Calculated properties

Nb in Im-3m (at 2 GPa) was studied in DFT-PBE, where its volume equals 18.0 Å³ per atom. Experiment gives Nb (Im-3m) at ambient pressure a volume of 18.56 Å³/atom (diffraction).
K3Ta2NbO9 in P4/mmm, No. 123 (under biaxial strain of -1% in the (110) plane) was studied in HSE06@PBE, where its computed smallest direct gap equals 4.124 eV.
ZrSn3S8 in R-3m, No. 166 (under uniaxial strain of -0.8% in the [0001] direction) was studied in r2SCAN+D3(BJ)-ATM, where its lowest optical phonon at the zone centre (negative if imaginary) equals 30.14 cm⁻¹.
ordered NiGe0.25Si0.75 in R3, No. 146 (under biaxial strain of -0.5% in the (0001) plane) was studied in DFT (LDA), where its computed band gap equals 0.00 eV.
Ti5C2N3 in R-3m, No. 166 (in the Zr5C2N3 lattice) was studied in DFT-PBE, where its computed band gap equals 0.00 eV.
monoclinic InSe was studied in DFT (LDA) (remark: doubtful: it includes the strain energy of another functional's geometry), where its energy relative to the P-6m2 structure equals 2.74 meV/atom.
Within PET-OMat-S (machine-learned potential), an isolated sheet of WS2 (+1.6% in-plane biaxial strain) is found to have an energy relative to the unstrained cell of 7.627 meV/atom and a mean in-plane stress, positive in tension of 2.543 N/m.
RbV2O5 in Pmmn, No. 59 was studied in PBE+U (remark: doubtful: a reported test of magnetic order or of stability may not show what is said of it), where its net moment equals 0.12 μB per atom.
Lu2TaNbO8 in P2, No. 3 (under biaxial strain of -1.2% in the (010) plane) was studied in DFT-PBE, where its hole mass (harmonic mean over directions) equals 2.498 m_e and its mean in-plane stress, positive in tension equals -3.980 GPa.
InGa2P2As in I-4m2 was studied in PET-OMat-S (machine-learned potential), where its bulk modulus equals 64 GPa.
SiGe in C2/m (+1.5% biaxial strain in the (100) plane, other dimensions held) was studied in Tersoff (force field), where its energy relative to the unstrained cell equals 6.190 meV/atom and its mean in-plane stress, positive in tension equals 3.003 GPa.
Within DFT-PBEsol, K2TaNbO6 in R3m, No. 160 (pressure: 6 GPa) is found to have a density of 6.043 g/cm³, a mean distance to the nearest neighbour of 2.130 Å and a mean distance from the K site to its 6 nearest neighbours of 2.788 Å.
Within DFT-r2SCAN, NbW2Mo in Pm (at 2 GPa) is found to have a volume of 16.2 Å³ per atom.
Within MS2, Sr2HfSnO6 in P4/mcc, No. 124 (remark: doubtful: it includes the strain energy of another functional's geometry) is found to have an energy relative to the I4/m order of 4.552 meV/atom.
In2GaAlS6 in R3 (R3 order with 75% unlike pairs) was studied in HSE06+D3(BJ)-ATM, where its computed band gap equals 2.02 eV.
Within PBE+U, Mn3VTaO9 in P2_1, No. 4 is found to have a lattice constant a of 5.026 Å, a lattice constant b of 5.334 Å, a lattice constant c of 12.09 Å and a β of the conventional cell of 99.20 °.
Ga3AlAs4 in Amm2 was studied in DFT-HSE06, where its computed smallest direct gap equals 1.350 eV. As measured, Ga0.75Al0.25As (alloy, F-43m) has a band gap of 1.81 eV (film, 300 K, direct, reflectivity).
Hf2ZrTi2N5 in Cm, No. 8 was studied in PET-OMat-S (machine-learned potential), where its bulk modulus equals 255 GPa.
MnFe2Co in Pmmm, No. 47 (under uniaxial strain of -0.75% in the [100] direction) was studied in MEAM (force field), where its energy relative to the unstrained cell equals 0.195 meV/atom and its uniaxial stress, positive in tension equals -0.726 GPa.
alpha-ZrNI in Pmmn was studied in DFT (LDA), where its volume equals 23.2 Å³ per atom.
A sheet of Bi3SbTe6 (+0.8% biaxial strain in its plane) was studied in HSE06@PBE, where its computed smallest direct gap equals 1.522 eV.
Within DFT-PBEsol, Hf2ZrTiO8 in I-4, No. 82 (under biaxial strain of +1.2% in the (100) plane) is found to have a hole mass (harmonic mean over directions) of 1.815 m_e, an energy relative to the unstrained cell of 2.230 meV/atom and a mean in-plane stress, positive in tension of 2.858 GPa.
Within PET-OMat-S (machine-learned potential), Co3Ni2Si10 in R-3m, No. 166 is found to have a shear modulus (Hill average) of 55.17 GPa, a Young's modulus (Hill average) of 148.2 GPa, an elastic constant C11 of 239.1 GPa, an elastic constant C12 of 120.9 GPa, an elastic constant C13 of 112.6 GPa and an elastic constant C33 of 243.7 GPa.
A sheet of SnGeTe2 was studied in revPBE (remark: doubtful), where its ionization potential equals 3.96 eV.
Within DFT-PBEsol, Nb2S5 in I4/mmm, No. 139 (pressure: 6 GPa) is found to have a density of states within about 0.2 eV of the Fermi level of 0.382 states/eV per atom.
In4P2AsSb in R3m (+1.6% biaxial strain in the (0001) plane, other dimensions held) was studied in PBE+D3, where its energy relative to the unstrained cell equals 5.587 meV/atom and its mean in-plane stress, positive in tension equals 1.842 GPa.
Within DFT-PBE, Sc5InN6 in P2/m, No. 10 (under biaxial strain of +0.8% in the (001) plane) is found to have a mean electron mass of 0.29 electron masses.
YCl3 in P6_3/m, No. 176 (under uniaxial strain of -0.8% in the [0001] direction) was studied in DFT-r2SCAN, where its energy relative to the unstrained cell equals -0.012 meV/atom and its uniaxial stress, positive in tension equals -0.207 GPa.
quartz (SiO2) in P3_221, No. 154 (under uniaxial strain of +0.75% in the [0001] direction) was studied in DFT-PBEsol, where its lattice constant a equals 4.955 Å, its lattice constant c equals 5.494 Å, its density equals 2.562 g/cm³, its mean distance to the nearest neighbour equals 1.621 Å, its shortest distance from Si to its first shell of neighbours equals 1.621 Å and its longest distance from Si to its first shell of neighbours equals 1.625 Å. Experimentally, unstrained SiO2 (quartz, P3221) has a = 4.91, c = 5.41 Å (powder, natural mineral in iron ore, XRD Rietveld refinement). Experimentally, unstrained SiO2 (α-quartz (low quartz), P3121) has a density of 2.65 g/cm³.
La2Y2Lu2O9 in P3m1, No. 156 was studied in MACE-MPA-0 (machine-learned potential), where its volume equals 14.4 Å³ per atom.
NbOsCo3Cu3 in P-4m2, No. 115 was studied in SevenNet-l3i5 (machine-learned potential), where its volume equals 12.4 Å³ per atom.
CuCrTe2 in P-4m2, No. 115 was studied in SevenNet-0 (machine-learned potential), where its shear modulus (Hill average) equals 11.09 GPa, its Young's modulus (Hill average) equals 30.80 GPa, its elastic constant C11 equals 62.00 GPa, its elastic constant C12 equals 31.15 GPa, its elastic constant C13 equals 42.30 GPa and its elastic constant C33 equals 60.53 GPa.